EAM (force field) gives the Mo-Pd-Pt compound MoPdPt (#65) (superlattice period 1 + 1) a bulk modulus of 177 GPa.

PET-OMAD-S (machine-learned potential) gives the Zr-Pd-Au-Ga compound Zr2PdAuGa2 (#187) (superlattice period 1 + 1) a formation energy of -0.70 eV per atom.

MS0 predicts that Zn2SSe (I-42d) has a hole mass (harmonic mean over directions) of 0.450 m_e.

r²SCAN predicts that ZrCr2Se (zirconium chromium selenide) (#63) (remark: not the ground state; doubtful) has a density of states within about 0.4 eV of the Fermi level of 0.693 states/eV per atom.

PBEsol+D3(BJ) predicts that Ga4N2PAs (#38) has a reflectance at 589 nm of 29.14 %, a refractive index at 589 nm of 3.278, an extinction coefficient at 589 nm of 0.450, a refractive index at 193 nm of 2.089 and an extinction coefficient at 193 nm of 2.587.

GAM predicts that the Pd-Pt-Ru compound Pd5Pt5Ru2 (#51) (superlattice period 2 + 2) has a formation energy of 0.10 eV per atom.

GGA-PBEsol gives Nb6TeS (F4132) (2 + 2 superlattice) a formation energy of -0.24 eV per atom.

r²SCAN predicts that the Ta-Nb-Ni compound TaNbNi3 (#11) (superlattice period 2 + 2) has a density of states within about 0.4 eV of the Fermi level of 0.535 states/eV per atom.

GGA-PBEsol predicts that ScIr3B2 (P6/mmm) has a density of states within about 0.4 eV of the Fermi level of 0.414 states/eV per atom.

LDA gives the Fe-Cd compound Fe3Cd (#223) a formation energy of 0.40 eV per atom.

optPBE-vdW predicts that AgGaSe2 (silver gallium selenide) (#115) has a volume of 26.1 Å³ per atom. In experiments on AgGaSe2 (I-42d), the volume is 24.42 Å³/atom (diffraction).

r²SCAN predicts that B2 RuAl has a density of states within about 0.4 eV of the Fermi level of 0.737 states/eV per atom.

AM05 gives CsKV2N4 (F-43m) (remark: doubtful: it includes the strain energy of another functional's geometry) a formation energy of -0.75 eV per atom.

LDA predicts that Cu3FeSe4 (copper iron selenide) (#215) has a volume of 19.1 Å³ per atom.

GGA-PBEsol gives In4TeS (#38) a volume of 27.1 Å³ per atom.

r²SCAN predicts that Pd2Te (palladium telluride) (#194) has a bulk modulus of 119 GPa.

HSE gives antiperovskite Sr3SnO (Pm-3m) a calculated band gap of 0.19 eV.

GGA-PBEsol predicts that LiSePS (#6) has a bulk modulus of 37 GPa.

SevenNet-0 (machine-learned potential) gives the Hf-Ti-Cu compound HfTiCu3 (#11) (superlattice period 2 + 2) a shear modulus (Hill average) of 26.12 GPa, a Young's modulus (Hill average) of 73.59 GPa, a Poisson's ratio (Hill average) of 0.409, a longitudinal speed of sound in a polycrystal of 4.272 km/s, a transverse speed of sound in a polycrystal of 1.678 km/s and an elastic Debye temperature of 229.9 K.

GGA-PBEsol gives the Cr-Fe-Co-Ru compound CrFeCoRu (#25) (superlattice period 4 + 4) (remark: doubtful) a density of states within about 0.4 eV of the Fermi level of 1.217 states/eV per atom, a spin polarisation near the Fermi level of 5.87 % and a largest spin moment on one atom of 1.590 μB.

WC gives ScGaGeTe (P21/m) (2 + 2 superlattice) a density of states within about 0.4 eV of the Fermi level of 0.345 states/eV per atom.

MACE-MPA-0 (machine-learned potential) gives HfTiAg2 (P21/m) (4 + 4 superlattice) a formation energy of -0.08 eV per atom.

r²SCAN-L gives Mg4CoCu3 (P4/mmm) a calculated band gap of 0.00 eV.

GGA-PBEsol predicts that Mg2TiGeO6 (#12) (superlattice period 1 + 1) has a volume of 9.4 Å³ per atom.